First-principles data

- H$_{16}$AsP$_3$F$_4$ (space group Cm): PBE+D3(BJ) V/N 23.4 Å³ per atom
- SnPbSi4C5Ge (space group Cm): DFT-PBEsol V/N 13.7 Å³ per atom
- TiSi (space group Cmmm): DFT-PBE V/N 14.6 Å³ per atom
- scheelite-type PbWO4 (space group I41/a): DFT-PBE V/N 15.7 Å³ per atom [observed: volume 14.91 Å³/atom (1 K, diffraction)]
- ScGaAl2O6 (space group P1): DFT-PBEsol V/N 10.7 Å³ per atom
- MgHg3S3O (space group P3m1): DFT-PBEsol V/N 22.3 Å³ per atom
- ZnCdTe$_2$ (space group P$\bar{4}$m2): RPBE V/N 34.2 Å³ per atom
- SnSiO$_4$ (space group Pmmm): SCAN V/N 10.0 Å³ per atom